Formula & Symmetry & measured & Method & Volume per atom [Å3/atom] \\
\hline
w-BN & P63mc & BN (F-43m): volume = 5.91 Å³/atom (diffraction) & HSE06 & 5.8 \\
NaC4 & C2/m & - & r2SCAN+rVV10 & 16.0 \\
PoTe & Cmcm & - & rev-vdW-DF2 & 34.6 \\
HfTaAs2 & P-6m2 & - & r2SCAN+rVV10 & 18.4 \\
Tl2SiTe4 & Pnma & - & r2SCAN+rVV10 & 33.3 \\
Sc3AlB5 & P-62m & - & r2SCAN+rVV10 & 11.4 \\
CaSn3 & Pm-3m & volume = 26.49 Å³/atom (diffraction) & LDA & 24.9 \\
Hg2Ge2AsP3 & C2 & - & r2SCAN & 23.1 \\
Ag2AuSn5P6 & P-3m1 & - & r2SCAN & 21.8 \\
KVMo2Se6 & P-62m & - & r2SCAN & 25.3 \\
BaMgPd2O6 & P-31m & - & r2SCAN & 14.6 \\
Sc4SbSeI4 & P2/m & - & r2SCAN & 30.2 \\
ZnGe8S & Imm2 & - & r2SCAN & 22.3 \\
alpha-SmB3O6 & - & volume = 10.00 Å³/atom (diffraction) & r2SCAN & 9.9 \\
CuTaS2 & R3m & - & r2SCAN & 16.3 \\
Hf5Si3 & P63/mcm & - & r2SCAN & 18.3 \\
Cd2SeS & Pna21 & - & r2SCAN & 27.1 \\
wolframite-type MgWO4 & P2/c & volume = 11.00 Å³/atom (diffraction) & r2SCAN+U & 10.9 \\
Sr6YGa(BO3)6 & R-3 & - & r2SCAN & 12.2 \\
SrCdOS & P63mc & - & r2SCAN & 21.6 \\
Hf3N4H & P4mm & - & r2SCAN & 11.1 \\
AcP & P63/mmc & - & r2SCAN & 31.6 \\
α-CoSO4 & - & CoSO4 (Pnma): volume = 11.45 Å³/atom (diffraction) & r2SCAN+U & 11.2 \\
GaSeCl & Pnnm & - & HSE06+D3 & 24.5 \\